Calculated properties

According to r2SCAN+rVV10, Ca1 In1 Sb1 in Cmcm has a volume of 30.7 Å³ per atom. According to hybrid DFT (HSE06), Mg3Se2S in Cc has a volume of 25.1 Å³ per atom. At the r2SCAN+rVV10 level, Ag1 As2 Cd1 La1 in P3m1 shows a volume of 23.9 Å³ per atom. At the HSE06+D3 level, Bi2 Cd1 S4 in R-3m shows a volume of 23.1 Å³ per atom. At the r2SCAN+rVV10 level, N2 S1 Zr2 in P6_3/mmc shows a volume of 14.5 Å³ per atom. Experiment gives N2 S1 Zr2 (P63/mmc) a volume of 14.47 Å³/atom (diffraction). At the r2SCAN+D4 level, mitrofanovite Pt3Te4 shows a volume of 23.8 Å³ per atom. In the lab, it shows a volume of 23.21 Å³/atom (diffraction). According to DFT (r2SCAN), Ge1 Mn1 Tm1 in Pnma has a volume of 19.2 Å³ per atom. When it is measured, the volume is 18.95 Å³/atom (diffraction). At the hybrid DFT (HSE06) level, In1 K2 Na1 Sb2 in Cmce shows a volume of 34.2 Å³ per atom.